DFT results

Sr3Cu2Sc2O5S2 (I4/mmm)
functional: r2SCAN
cell parameter a: 4.068 Å
c: 25.936 Å
measured: a = 4.07, c = 26.02 Å (powder X-ray diffraction)